{"compound": "PrNi5", "space_group": "P6/mmm, hexagonal", "experiment": "Debye temperature = 334 K (calorimetric)", "method": "optB88-vdW", "longitudinal speed of sound [km/s]": 5.17, "transverse speed of sound [km/s]": 2.69, "Debye temperature [K]": 369}
{"compound": "rock-salt CrN", "experiment": "Young's modulus = 400 GPa (298 K); CrN (Fm-3m): Poisson's ratio = 0.22 (film)", "method": "RPBE", "isotropic shear modulus [GPa]": 150, "isotropic Young's modulus [GPa]": 370, "isotropic Poisson's ratio": 0.233}
{"compound": "rhombohedral Sm", "experiment": "volume = 33.12 Å³/atom (diffraction)", "method": "vdW-DF-cx", "volume [Å³/atom]": 31.8}
{"compound": "clinopyroxene CaFeSi2O6", "experiment": "refractive index = 1.73 (hedenbergite, at 589 nm, single value), size of the birefringence = 0.025 (hedenbergite, single crystal, at 589 nm, natural mineral, gamma minus alpha)", "method": "GGA-PBEsol", "remark": "of the electrons alone, at long wavelengths", "refractive index": 2.24, "birefringence": 0.676}
{"compound": "fluorite EuF2", "method": "optB88-vdW", "net moment [μB/atom]": 2.33}
{"compound": "Cs2CrO4", "space_group": "Pnma, orthorhombic", "experiment": "formation enthalpy = -341.45 kcal/mol (298.15 K, solution calorimetry)", "method": "r²SCAN", "energy of formation [eV/atom]": -2.15}
{"compound": "zinc-blende GaP", "space_group": "F-43m, cubic", "experiment": "C44 = 70.5 GPa (cubic, single crystal)", "method": "revTPSS", "elastic constant C33 [GPa]": 129, "elastic constant C44 [GPa]": 65.5, "elastic constant C66 [GPa]": 65.5}
{"compound": "BiO(IO3)", "space_group": "Pca21, orthorhombic", "experiment": "volume = 14.96 Å³/atom (296 K, diffraction)", "method": "revTPSS", "volume [Å³/atom]": 14.9}